LDA gives C14 SrMg2 (on the lattice of BaMg2) a density of states within about 0.4 eV of the Fermi level of 0.753 states/eV per atom.
LDA predicts that RuOsSi2 (P4/mmm) has a density of states within about 0.4 eV of the Fermi level of 0.150 states/eV per atom and an energy of mixing from OsSi and RuSi in the Pm-3m structure of 2.527 meV/atom.
LDA gives Zr2CN (P4/mmm) a density of states within about 0.4 eV of the Fermi level of 0.252 states/eV per atom and an energy of mixing from ZrC and ZrN in the Fm-3m structure of -43.13 meV/atom.
LDA predicts that bcc gold has a density of states within about 0.4 eV of the Fermi level of 0.272 states/eV per atom.
r²SCAN gives osmium diphosphide (OsP2) (Immm) a density of states within about 0.4 eV of the Fermi level of 0.425 states/eV per atom, a Drude plasma energy (mean over directions) of 7.039 eV and a resistivity times mean free path, ρλ (mean over directions) of 9.480 10⁻¹⁶ Ω m².
PBEsol gives B2 TiOs (Pm-3m) a density of states within about 0.4 eV of the Fermi level of 0.218 states/eV per atom, a shear modulus (Hill average) of 143.0 GPa, a Young's modulus (Hill average) of 364.9 GPa, an elastic constant C11 of 499.8 GPa, an elastic constant C12 of 156.9 GPa and an elastic constant C44 of 126.7 GPa.
PBEsol predicts that Sc3PbS4 (Pm-3m) has a density of states within about 0.4 eV of the Fermi level of 0.527 states/eV per atom, a shear modulus (Hill average) of 47.68 GPa, a Young's modulus (Hill average) of 121.5 GPa, a highest zone-centre vibration of the computed cell of 283.1 cm⁻¹, a Poisson's ratio (Hill average) of 0.274 and a longitudinal speed of sound in a polycrystal of 5.513 km/s.
revTPSS predicts that LiZn (Pmma) has a density of states within about 0.4 eV of the Fermi level of 0.318 states/eV per atom.
WC gives Be2ZnCu3 (P-3m1) a density of states within about 0.4 eV of the Fermi level of 0.224 states/eV per atom.
r²SCAN gives copper (Cu) (Fm-3m) a density of states within about 0.4 eV of the Fermi level of 0.311 states/eV per atom.
PBE predicts that BaLi3 (Fm-3m) has a density of states within about 0.4 eV of the Fermi level of 0.962 states/eV per atom.
WC predicts that rock-salt lanthanum antimonide has a density of states within about 0.4 eV of the Fermi level of 0.191 states/eV per atom.
PBEsol gives AlB2-type vanadium diboride a density of states within about 0.4 eV of the Fermi level of 0.393 states/eV per atom, a shear modulus (Hill average) of 256.0 GPa, a Young's modulus (Hill average) of 597.5 GPa, an elastic constant C11 of 711.7 GPa, an elastic constant C12 of 127.0 GPa and an elastic constant C13 of 132.7 GPa. In experiments on it, the Young's modulus is 510 GPa.
r²SCAN+D4 gives KBa (Pm-3m) a density of states within about 0.4 eV of the Fermi level of 1.415 states/eV per atom.
rev-vdW-DF2 predicts that Nb3In (Pm-3n) has a density of states within about 0.4 eV of the Fermi level of 1.348 states/eV per atom.
PBEsol predicts that TaTiAl6 (Cmmm) has a density of states within about 0.4 eV of the Fermi level of 0.309 states/eV per atom, a shear modulus (Hill average) of 102.2 GPa, a Young's modulus (Hill average) of 241.3 GPa, a highest zone-centre vibration of the computed cell of 386.1 cm⁻¹, an energy of mixing from TiAl3 and TaAl3 in the I4/mmm structure of -7.015 meV/atom and a Poisson's ratio (Hill average) of 0.180.
PBEsol predicts that Cu3Rh (Pm-3m) has a density of states within about 0.4 eV of the Fermi level of 0.803 states/eV per atom, a highest zone-centre vibration of the computed cell of 260.0 cm⁻¹ and an energy of mixing from Rh and Cu in the Fm-3m structure of 61.39 meV/atom.
PBEsol gives fcc Ir (Fm-3m) a density of states within about 0.4 eV of the Fermi level of 0.938 states/eV per atom, a shear modulus (Hill average) of 243.2 GPa, a Young's modulus (Hill average) of 603.7 GPa, an elastic constant C11 of 645.8 GPa, an elastic constant C12 of 259.6 GPa and an elastic constant C44 of 283.9 GPa. Measurements on Ir (Fm-3m) find a shear modulus of 209 GPa (polycrystal, 298 K), a Young's modulus of 517 GPa, a C11 of 580 GPa (single crystal, 300 K), a C12 of 249 GPa (fcc) and a C44 of 256 GPa (single crystal, 300 K).
PBEsol gives SrAs (P-62m) (on the lattice of SrP) (remark: doubtful) a density of states within about 0.4 eV of the Fermi level of 0.086 states/eV per atom.
PBE predicts that TaNb3C4 (Pm-3m) (remark: doubtful) has a density of states within about 0.4 eV of the Fermi level of 0.353 states/eV per atom.
PBE gives Sc2TiB6 (R-3m) a density of states within about 0.4 eV of the Fermi level of 0.277 states/eV per atom and an energy of mixing from TiB2 and ScB2 in the P6/mmm structure of 16.54 meV/atom.
r²SCAN predicts that B2 RuAl (Pm-3m) has a density of states within about 0.4 eV of the Fermi level of 0.709 states/eV per atom.
PBEsol predicts that Mg2NiAgSb2 (P-4m2) has a density of states within about 0.4 eV of the Fermi level of 0.286 states/eV per atom, a shear modulus (Hill average) of 38.47 GPa, a Young's modulus (Hill average) of 99.08 GPa, a highest zone-centre vibration of the computed cell of 245.2 cm⁻¹, a Poisson's ratio (Hill average) of 0.288 and a longitudinal speed of sound in a polycrystal of 4.535 km/s.
LAK gives hcp cadmium a density of states within about 0.4 eV of the Fermi level of 0.234 states/eV per atom.
RPBE predicts that hexagonal niobium diboride has a density of states within about 0.4 eV of the Fermi level of 0.329 states/eV per atom.
TPSS gives rubidium (Rb) (Im-3m) a density of states within about 0.4 eV of the Fermi level of 0.913 states/eV per atom.
PBE+D3 gives BaCd3O4 (Pm-3m) (remark: doubtful) a density of states within about 0.4 eV of the Fermi level of 0.116 states/eV per atom.
PBEsol gives PdRh (P4/mmm) a density of states within about 0.4 eV of the Fermi level of 1.657 states/eV per atom, a shear modulus (Hill average) of 103.2 GPa, a Young's modulus (Hill average) of 271.9 GPa, a highest zone-centre vibration of the computed cell of 236.7 cm⁻¹, an energy of mixing from Pd and Rh in the Fm-3m structure of 106.6 meV/atom and a Poisson's ratio (Hill average) of 0.317.
AM05 predicts that Nb6InSn (Pm-3) has a density of states within about 0.4 eV of the Fermi level of 1.279 states/eV per atom.
PBE predicts that body-centered cubic sodium has a density of states within about 0.4 eV of the Fermi level of 0.473 states/eV per atom, a shear modulus (Hill average) of 2.70 GPa, a Young's modulus (Hill average) of 7.26 GPa, an elastic constant C11 of 8.67 GPa, an elastic constant C12 of 7.32 GPa and an elastic constant C44 of 6.14 GPa. As measured, it has a shear modulus of 2.53 GPa (bcc, 298 K), a Young's modulus of 6.8 GPa (bcc), a C11 of 7.3 GPa (cubic, single crystal, 298 K, adiabatic), a C12 of 6.1 GPa (bcc, single crystal, 298 K) and a C44 of 4 GPa (single crystal).
revTPSS predicts that C14 Laves phase BaMg2 has a density of states within about 0.4 eV of the Fermi level of 0.838 states/eV per atom.
PBEsol gives BaSrPd4As4 (Cmmm) a density of states within about 0.4 eV of the Fermi level of 0.446 states/eV per atom.